Simulation summary

With RPBE, we obtain for the CuNi2 (001) surface (No. 59) a ΔE_H (RPBE) of -0.20 eV, a DFT-RPBE OH adsorption energy of 0.12 eV and a relative adsorption energy E_ad(H) − E_ad(OH) at the RPBE level of -0.31 eV.
With DFT (r2SCAN), we obtain for In2Ir2Tm3Dy5 (No. 216) a G of 33 GPa and a Young's modulus of elasticity of 87 GPa.
Calculations on NaNbN2 (R3) with DFT (r2SCAN) yield a bulk modulus B_0 of 47 GPa.
Calculations on AlV4Si2As5 (No. 35) with DFT (r2SCAN) yield a density of 6.19 g/cc, a signed distance to the hull of all other phases (positive above) of 254 meV per atom, an E_coh of 4.14 eV/atom and a total density of states (TDOS) at E_F of 0.21 per eV per atom.
With r2SCAN+rVV10, we obtain for the Hg2BF7 (0001) surface (No. 166) (remark: the crystal distorts in a learned potential) an ionization potential (semilocal DFT) of 9.39 eV and an electron affinity (semilocal DFT) of 7.58 eV.
Calculations on NaThMg2P2N (P4/nmm) with hybrid DFT (HSE06) yield a calculated bandgap energy of 2.10 eV.
With r2SCAN+rVV10, we obtain for LaAuI2 (C2/m) a density of 7.46 g/cc, a signed distance to the hull of all other phases (positive above) of 174 meV per atom and an E_coh of 4.00 eV/atom.
With DFT (r2SCAN), we obtain for Rb7AgCrMo7Sb8O48 (Cm) a calculated bandgap energy of 1.29 eV.
Calculations on RbGeP (No. 160) with HSE06+D3 yield a volume of 25.4 Å3/atom.
Calculations on Co2TiSi (P4/mmm) with DFT (r2SCAN) yield a density of 6.78 g/cc, a signed distance to the hull of all other phases (positive above) of 243 meV per atom, an E_coh of 5.14 eV/atom and a total density of states (TDOS) at E_F of 0.39 per eV per atom.
With DFT (r2SCAN), we obtain for Mo2Nb2C3 (No. 12) a G of 124 GPa and a Young's modulus of elasticity of 314 GPa.
With r2SCAN+rVV10, we obtain for TlSiTe2 (No. 114) a formation energy from the elements of -0.17 eV/atom.
With hybrid DFT (HSE06), we obtain for Sc2Ca9O12 (No. 63) a net magnetic moment μ of 0.00 μB/atom.
Calculations on Zr2Sc13N16 (No. 139) with DFT (r2SCAN) yield a volume of 11.8 Å3/atom.
In the lab, ZnSnAs2 (I-42d) shows a volume of 25.04 Å³/atom (diffraction). Calculations on chalcopyrite zinc tin diarsenide with DFT (r2SCAN) yield a volume of 25.3 Å3/atom.
Calculations on LiTb4Ni (F-43m) with DFT (r2SCAN) yield a G of 16 GPa and a Young's modulus of elasticity of 44 GPa.
Calculations on the HfK2O3 (100) surface (No. 63) with DFT (r2SCAN) yield a surface energy σ of 0.51 J/m^2.
Calculations on nickel beryllide (No. 63) with DFT (r2SCAN) yield a volume of 8.8 Å3/atom.
With r2SCAN+rVV10, we obtain for TlZr4Hf4Si8Sb4Te4 (No. 65) an area-averaged γ of the equilibrium crystal shape (ECS) of 0.60 J/m^2, a relative area of the most exposed facet family in the Wulff construction of 67 %, a flatness of the minimum-surface-energy crystal shape of 4.41, an elongation ratio of the Wulff shape of 1.03, a Wadell sphericity of the Wulff polyhedron of 0.65 and a 5 nm particle formation energy of -0.550 eV/atom.
Calculations on the BiPb3Cd2 (101) surface (No. 141) with DFT (r2SCAN) (remark: perhaps lowered by a distortion) yield a surface energy σ of 0.33 J/m^2.
Calculations on the (100) surface of AgNO3 (Pbca) with r2SCAN+rVV10 yield a surface energy σ of 0.35 J/m^2.
With DFT (r2SCAN), we obtain for the L21 Rh2MnHf (110) surface an E_vac − E_F of 4.43 eV.
With DFT (r2SCAN), we obtain for Zn15PdTe15 (Pmn21) a G of 24 GPa and a Young's modulus of elasticity of 62 GPa.
With DFT (r2SCAN), we obtain for Cu2Si2O5 (P21) a density of 3.17 g/cc and an E_coh of 5.57 eV/atom.